Computed values

- tetragonal SnF4 (tin tetrafluoride) in No. 139, 2D sheet, 1 layer: PBE+D3(BJ) calculated band gap 3.9 eV
- trigonal GaBN2(11-20) surface in No. 156, 8.6 Å film: r2SCAN meta-GGA calculated band gap 2.4 eV
- tetragonal AgAuHgSiTe4 in No. 82: r2SCAN meta-GGA calculated band gap 0.0 eV
- monoclinic NiCu(001) surface in No. 12, 12.6 Å film: r2SCAN+rVV10 calculated band gap 0.0 eV
- trigonal InAl2P3(11-20) surface in No. 156, 4.0 Å film: DFT (PBEsol) calculated band gap 2.1 eV
- orthorhombic Pb4SnSeTe4(100) surface in No. 44, 9.1 Å film: revPBE calculated band gap 0.8 eV
- fluorite-type strontium chloride(110) surface, 7.3 Å film: HSE06@PBE calculated band gap 5.6 eV [experimental value: bulk SrCl2 (Fm-3m): band gap 7.5 eV]
- monoclinic CdMgZn2S2Se2 in No. 3: DFT (PBE) calculated band gap 1.6 eV
- Ga2AsSb in P3m1, (11-20) surface, 10.6 Å film: PBE+D3(BJ) calculated band gap 0.8 eV [experimental value: bulk GaAs0.5Sb0.5 (alloy, F-43m): band gap 0.81 eV]
- monoclinic SiGeN2O(100) surface in No. 4, 14.5 Å film: HSE06@PBE calculated band gap 4.3 eV
- monoclinic Cs4Sb3As2P in No. 8: DFT (PBE) calculated band gap 0.4 eV
- Pt3TeSe5, 2D sheet: HSE06 hybrid DFT calculated band gap 1.8 eV
- zinc-blende HgSe in F-43m, (110) surface, 6.6 Å film: PBE+D3(BJ) calculated band gap 0.7 eV [experimental value: bulk HgSe (F-43m): band gap 0.0 eV (zero-gap material)]
- Sb, (0001) film, about 11 Å thick: WC calculated band gap 0.0 eV
- rhombohedral GaAl3O6(11-20) surface in No. 148, 9.7 Å film: PBE0@PBE calculated band gap 5.7 eV [experimental value: GaAl3O6 (alloy, R-3c): band gap 7.88 eV (film, XPS energy-loss onset)]
- MgO2 in R-3m, (11-20) surface, 6.3 Å film: r2SCAN meta-GGA calculated band gap 3.0 eV [experimental value: MgO2 (Pa-3): optical gap 4.41 eV (nanostructure, UV-Vis absorption)]